| Formula | Space group | Case | Theory | Remark | Calculated band gap [eV] | experiment |
|---|---|---|---|---|---|---|
| MnCo2Ge | Fm-3m, no. 225 | -3% biaxial strain in the (001) plane | LDA | - | 0.0 | unstrained MnCo2Ge (L21 Heusler, Fm-3m): band gap = 0 eV (metallic, no gap) |
| MnInSi | Pnma, no. 62 | on the lattice of MnAlSi | r²SCAN+rVV10 | - | 0.5 | - |
| RhBiSe | P213, no. 198 | at 1.5 GPa | HSE | - | 0.7 | - |
| Cu2Co2TeO6 | C2/m | - | SOGGA | - | 0.0 | - |
| IrMoO5 | Pmma, no. 51 | - | rMS-RPBEl | - | 0.0 | - |
| CsCoS2 | R3m, no. 160 | on the lattice of CsIrS2 | GGA-PBEsol | - | 0.6 | - |
| Ba2LuO3F | P4/nmm, no. 129 | - | LAK | - | 3.5 | - |
| C3I6 | P-1, no. 2 | on the lattice of C3Br6 | rVV10 | doubtful: the gap is so narrow that the bands may be crossed or inverted | 0.1 | - |
| SnSi3O6 | R3, no. 146 | R3 order with 50% unlike pairs | HSE | - | 1.8 | - |
| HfSe2 | R-3m | - | r²SCAN+D3(BJ) | doubtful: two programs disagree under rev-vdW-DF2 | 0.7 | HfSe2 (1T octahedral layered, P-3m1): band gap = 1.13 eV |
| Mg2ScTiIr2Zn2 | P-4m2, no. 115 | - | rev-vdW-DF2 | - | 0.0 | - |
| NbTe4 | P4/mcc | -0.75% biaxial strain in the (100) plane | PBEsol+DMFT | - | 0.0 | unstrained NbTe4 (P4/mcc): band gap = 0 eV (metallic, no gap) |